DFT results

RhP2 (#58) was studied in r2SCAN meta-GGA, where its ρ equals 5.98 g/cm³, its energy relative to competing phases equals 62 meV/atom, its cohesive energy (E_coh) equals 4.75 eV/atom and its density of states at the Fermi level equals 0.29 per eV per atom. As measured, RhP2 (arsenopyrite, P21/c) has a density of 6.053 g/cm³ (298 K).
KNiF2 (P4/mmm) was studied in r2SCAN+U, where its maximum local magnetic moment equals 1.05 μ_B, its magnetic polarization J equals 0.00 T and its energy of the lowest non-ferromagnetic order relative to the ferromagnetic state equals -30 meV per magnetic atom.
PbIF (P4/nmm) was studied in r2SCAN+rVV10, where its ρ equals 7.43 g/cm³, its energy relative to competing phases equals -15 meV/atom and its cohesive energy (E_coh) equals 3.50 eV/atom.
Within mBJ, FeTl2LiCl6 (#127) is found to have a calculated minimum direct gap minus fundamental gap with the modified Becke–Johnson potential of 0.10 eV.
Within HSE06 hybrid DFT, ZrRaS3 (#221) is found to have a calculated smallest direct gap of 1.64 eV.
Within r2SCAN+U, WMnCl5 (#3) is found to have a maximum local magnetic moment of 4.39 μ_B and a magnetic polarization J of 0.00 T.
Within r2SCAN+rVV10, BiMnLi (#129) is found to have a maximum local magnetic moment of 4.12 μ_B, a magnetic polarization J of 0.00 T and an energy of the lowest non-ferromagnetic order relative to the ferromagnetic state of -260 meV per magnetic atom.
FeCoBaNaO4 (#7) was studied in r2SCAN meta-GGA, where its calculated band gap equals 1.14 eV.
MnCa4S5 (#166) was studied in r2SCAN+rVV10, where its maximum local magnetic moment equals 4.45 μ_B, its magnetic polarization J equals 0.00 T and its energy of the lowest non-ferromagnetic order relative to the ferromagnetic state equals -3 meV per magnetic atom.
Within r2SCAN+U+rVV10, Mn2CrBrCl5 (Pmn21) is found to have a largest altermagnetic band splitting of 0.28 eV and a mean altermagnetic spin-splitting energy ⟨ΔE⟩ of 0.122 eV.
TbCsS2 (#140) was studied in r2SCAN meta-GGA (remark: 4f moments left out), where its net spin moment equals 0.00 Bohr magnetons per atom.
SrAg2SnSe4 (I222) (element: Sr) was studied in a learned potential, harmonic, on a structure that the potential relaxed and DFT didn't, where its MLIP-predicted lowest ω_opt(Γ) (< 0 if imaginary) equals 35 1/cm, its MLIP highest zone-center phonon frequency without the non-analytical correction equals 248 1/cm, its MLIP-predicted frequency of the softest cell-doubling mode (negative for an unstable mode) equals 25 1/cm, its most negative phonon frequency (MLIP, 0 if no imaginary modes) equals 0 1/cm, its maximum phonon frequency (machine-learning potential) equals 260 1/cm and its first moment of the normalised phonon DOS from a machine-learned potential equals 115 1/cm.
Within r2SCAN+rVV10, ordered Hg0.5Zn0.5Po (#154) (non-spin-polarized) is found to have a heat of formation of -0.10 eV/atom.
Co2Fe3La (#191) was studied in GGA-PBE, where its net spin moment equals 1.67 Bohr magnetons per atom.
Within r2SCAN+rVV10, InCs2AsCl6 (#225) (gap: HSE06, wavelength: 589, thickness: 500) is found to have a calculated Kane energy at the minimum direct band gap of 9.71 eV.
Within r2SCAN meta-GGA, DyLiS2 (#186) (remark: 4f moments left out) is found to have a net spin moment of 0.00 Bohr magnetons per atom.
Within HSE06 hybrid DFT, CuLuTe2 (#156) is found to have a calculated band gap of 1.22 eV.
Mn5CCl6 (#216) was studied in r2SCAN+U, where its ρ equals 2.69 g/cm³ and its energy relative to competing phases equals 224 meV/atom.
Within r2SCAN+rVV10, Na2Al2O7B2 (#8) is found to have a calculated band gap of 4.87 eV.
Within r2SCAN+U, NiCr2SiO6 (P-1) is found to have a mean atomic volume of 9.9 Å3/atom.
Within r2SCAN meta-GGA, BeOsHf (#189) is found to have a mean atomic volume of 14.1 Å3/atom.
Sn2RbCl5 (#140) was studied in r2SCAN+rVV10, where its heat of formation equals -1.53 eV/atom.
BeCuTl2F6 (#2) was studied in r2SCAN meta-GGA, where its heat of formation equals -2.39 eV/atom.
Within r2SCAN0, elpasolite Rb2NaYF6 (Fm-3m) is found to have a mean atomic volume of 17.0 Å3/atom. As measured, it has a volume of 17.59 Å³/atom (diffraction).